{"compound": "zinc-blende CdTe", "space_group": "F4̄3m", "method": "r2SCAN+rVV10", "ΔH_f [eV/atom]": -0.52, "observed": "formation enthalpy = -92.5 kJ/mol (single crystal, 298 K)"}
{"compound": "Ge₂InTe₃", "space_group": "Immm", "method": "r2SCAN+rVV10", "volumetric mass density [g/cm3]": 6.49, "ΔE vs. competing phases [meV/atom]": 92, "energy of cohesion [eV/atom]": 3.16, "total density of states (TDOS) at E_F [per eV per atom]": 0.38}
{"compound": "wollastonite-1A (CaO₃Si)", "method": "r²SCAN", "volumetric mass density [g/cm3]": 2.91, "ΔE vs. competing phases [meV/atom]": -28, "energy of cohesion [eV/atom]": 6.33, "observed": "density = 2.9 g/cm³ (wollastonite 1A, X-ray density)"}
{"compound": "brannerite-type MgO₆V₂", "space_group": "C2/m", "method": "r²SCAN", "volumetric mass density [g/cm3]": 3.65, "ΔE vs. competing phases [meV/atom]": 13, "energy of cohesion [eV/atom]": 5.78}
{"compound": "hexagonal Pd₂Si", "system": "(101̄0) facet", "method": "GGA-PBEsol", "work function Φ [eV]": 4.80, "observed": "Pd2Si (P-62m): work function = 5.1 eV"}
{"compound": "Li4Ba3Bi4", "space_group": "Immm", "method": "r2SCAN+rVV10", "volumetric mass density [g/cm3]": 6.40, "ΔE vs. competing phases [meV/atom]": -8, "energy of cohesion [eV/atom]": 3.08, "total density of states (TDOS) at E_F [per eV per atom]": 0.14}
{"compound": "Se₄TaW", "space_group": "P6̄m2", "method": "r2SCAN+D4", "remark": "the magnetic order is undecided", "largest local moment [μ_B]": 0.35, "μ_0M [T]": 0.06, "absolute DOS spin polarization at E_F [%]": 31, "ferromagnetic stabilization energy relative to the lowest competing magnetic order [meV per magnetic atom]": 0.0}
{"compound": "β-P₂Zn", "space_group": "P2₁/c", "method": "r²SCAN", "volumetric mass density [g/cm3]": 3.59, "ΔE vs. competing phases [meV/atom]": -121, "energy of cohesion [eV/atom]": 3.08, "observed": "density = 3.55 g/cm³ (β, monoclinic)"}
{"compound": "InNSc₂", "space_group": "Cmcm", "method": "r²SCAN", "V/N [Å³/atom]": 16.9}
{"compound": "Sc5WRu6", "space_group": "Cmmm", "system": "interstitial H", "method": "r²SCAN", "H binding energy (one added atom) [eV]": 0.71, "change in cell volume induced by one extra hydrogen atom [Å³]": 3.2, "change in total magnetization of the cell upon insertion of one H atom [μ_B]": 0.00}
{"compound": "Mn₂O₅Sr₂", "space_group": "Pbam", "method": "r2SCAN+rVV10", "largest local moment [μ_B]": 3.04, "μ_0M [T]": 0.00, "ferromagnetic stabilization energy relative to the lowest competing magnetic order [meV per magnetic atom]": -92, "observed": "ordered moment = 3.44 μB (for Mn, 20 K, neutron powder diffraction)"}
{"compound": "CaS₅Zn₄", "space_group": "P3m1", "method": "HSE", "theoretical band gap [eV]": 2.86}
{"compound": "Zr3GaO", "space_group": "Pnma", "method": "r2SCAN+rVV10", "ΔH_f [eV/atom]": -1.49}
{"compound": "As₃Be₃Y", "space_group": "R3̄", "method": "r2SCAN+rVV10", "theoretical band gap [eV]": 0.45}
{"compound": "chalcopyrite AlCuSe₂", "system": "(110) facet", "method": "RPBE", "remark": "relaxed again to a volume 10% larger than its try's", "ΔE_CO* (RPBE) [eV]": -0.49}
{"compound": "Pd5S2", "space_group": "C2/c", "method": "r²SCAN", "V/N [Å³/atom]": 15.2}
{"compound": "MgHfN2", "space_group": "I41/amd", "system": "Al on Hf's site", "method": "a hydrogen-like model (on r2SCAN's band mass)", "remark": "a hydrogen-like estimate", "acceptor level position above E_v [eV]": 0.00, "depth ΔE of the deepest defect level from the closer of E_c and E_v [eV]": 0.00}
{"compound": "LaMoO₄", "space_group": "C2/c", "method": "r2SCAN+U", "volumetric mass density [g/cm3]": 6.01, "ΔE vs. competing phases [meV/atom]": 10}
{"compound": "Mg2ZnTe3", "space_group": "Cc", "system": "neutral Te vacancy, Te-rich", "method": "r2SCAN+rVV10", "ΔE_f [eV]": 3.69}
{"compound": "Ga8As7P", "space_group": "F-43m", "method": "r²SCAN", "ΔH_f [eV/atom]": -0.46}
{"compound": "AgAl₅O₈", "space_group": "F4̄3m", "method": "r2SCAN+rVV10", "bulk modulus [GPa]": 204}
{"compound": "cubic Laves phase Ir₂La", "system": "(331) facet", "method": "r²SCAN", "work function Φ [eV]": 3.35}
{"compound": "ordered CdSe₀.₂₅S₀.₇₅", "space_group": "Pmn2₁", "system": "Na(Cd) defect", "method": "the study of a defect (r2SCAN+rVV10, against HSE06's band edges, with one trapped carrier's self-interaction removed)", "defect formation enthalpy at mid-gap E_F under the growth conditions most favourable to the defect [eV]": 0.67}
{"compound": "GeRb₂Te₄Zn", "space_group": "I4̄2m", "system": "(100) facet", "method": "HSE06, as a correction to r2SCAN+rVV10", "ionization potential from the HSE06 hybrid functional [eV]": 5.52, "EA (HSE06) [eV]": 4.40}